Calculated properties

Formula, Space group, Case, experimental value, Theory, Remark, Result
Mg2Zn2S3Se, R3m, -, -, PBEsol+D3, -, CBM effective mass 0.18 m0
Zr2Au2C, R-3m, -, -, vdW-DF-cx, -, DOS near EF (about ±0.2 eV) 0.465 states/eV per atom
K2CaPbBr6, Fm-3m, -, -, HSE06, -, ρ 3.384 g/cm³; nearest-neighbor distance averaged over all atoms 3.118 Å; cell length a 11.65 Å; mean K-site bond distance (CN = 12) 4.118 Å
K2AuCuSe2, C2/m, (010) in-plane biaxial strain of +0.75%, -, r²SCAN, -, E_strain 0.511 meV atom⁻¹; ⟨σ∥⟩ (tension positive) 0.429 GPa
TaMoRuCo5, Pmm2, -, -, r2SCAN+rVV10, -, DOS near EF (about ±0.2 eV) 0.734 states/eV per atom
CoAg3Sn4, P-3m1, -, -, r²SCAN, -, compression modulus 81 GPa
HgCl2, Pnma, -, volume = 27.37 Å³/atom (diffraction), rev-vdW-DF2, -, average volume per atom 27.5 Å^3/atom
Ag2AuSn4, C2/m, -, -, PBEsol, -, "DOS near EF (about ±0.2 eV) 0.435 states/eV per atom; Voigt–Reuss–Hill shear modulus 16.29 GPa; VRH Young's modulus 45.51 GPa; polycrystalline Poisson's ratio ν (Hill average) 0.397; longitudinal sound velocity vl (polycrystalline) 3.258 km s⁻¹; speed of sound (shear waves, polycrystal) 1.348 km s⁻¹"
Si, P43212, -, "Si (Fd-3m): volume = 20.02 Å³/atom (298 K, diffraction)", HSE06, -, average volume per atom 18.0 Å^3/atom
MnPd3Zn4, P4/mmm, -, -, PBEsol, -, cell length a 3.053 Å; unit-cell edge length c 11.61 Å; ρ 9.751 g/cm³; nearest-neighbor distance averaged over all atoms 2.596 Å; d_min(Mn–first shell) 2.574 Å; longest Mn bond length in the first coordination shell 3.053 Å
Ru4Ag2CuNi5, Cm, "Cm ordering, 44% unlike pairs", -, r²SCAN, -, net spin moment 0.93 μB/atom
Hf4Mn2Ir4NiPtAl4, I-42m, -, -, HSE03, -, computed energy gap 0.00 eV
RbIBr, Cm, with the lattice vectors of CsIBr, -, PBEsol, doubtful, CBM effective mass 0.42 m0
Zn5NiSe8, F-43m, -, -, PBEsol, -, DOS near EF (about ±0.4 eV) 0.694 states/eV per atom
MgCoIrSn, F-43m, +3% biaxial strain in the (110) plane, -, MACE-MPA-0 (machine-learned potential), -, E_strain 19.00 meV atom⁻¹; ⟨σ∥⟩ (tension positive) 6.026 GPa
8H-SiC, P63mc, +5.4% shear strain between [11-20] and [1-100], "unstrained SiC (8H, P63mc): band gap = 2.86 eV (indirect, exciton gap)", PBEsol, -, computed energy gap 1.16 eV